Computed values

Calculations on Co₆Fe₅Pt (Pmmm) with EAM (force field) yield a volume of 11.4 Å^3/atom.

Calculations on zinc oxide (F4̄3m) with MACE-MPA-0+D3(BJ) (machine-learned potential) yield a longitudinal acoustic velocity (polycrystalline average) of 5.865 km/s, a transverse elastic wave velocity in the polycrystal of 2.674 km/s and a θD from elastic constants of 390.2 K. Measurements on ZnO (P63mc) find a longitudinal speed of sound of 6.4 km/s (300 K), a transverse speed of sound of 3 km/s and a Debye temperature of 440 K (calorimetric, adiabatic calorimetry below 20 K).

Calculations on TaV4N5 (R-3m) (at 8 GPa) with GGA-PBEsol yield a volume of 8.7 Å^3/atom.

Calculations on Al₈Eu₂Fe (P4/mmm) with PBE+U yield an E_f of -0.17 eV atom⁻¹.

Calculations on LaLi₃Mn₂ (P6/mmm) (+2.4% strain applied along the [11̄00] axis) with PW91 yield a theoretical VBM–CBM gap of 0.00 eV.

Calculations on ordered Hf₀.₂₅Ti₀.₇₅O₂ (Immm) with GGA-PBEsol yield a mh* (harmonic average over directions) of 2.358 m_e.

With GGA-PBEsol, we obtain for La2YLuO6 (P3m1) (+1% uniaxial strain along [0001]) a theoretical lowest direct band-gap energy E_dir of 4.142 eV.

With PET-OMAD-S (machine-learned potential), we obtain for Ca₂O₈P₂Sr (R3̄m) a volume of 11.7 Å^3/atom.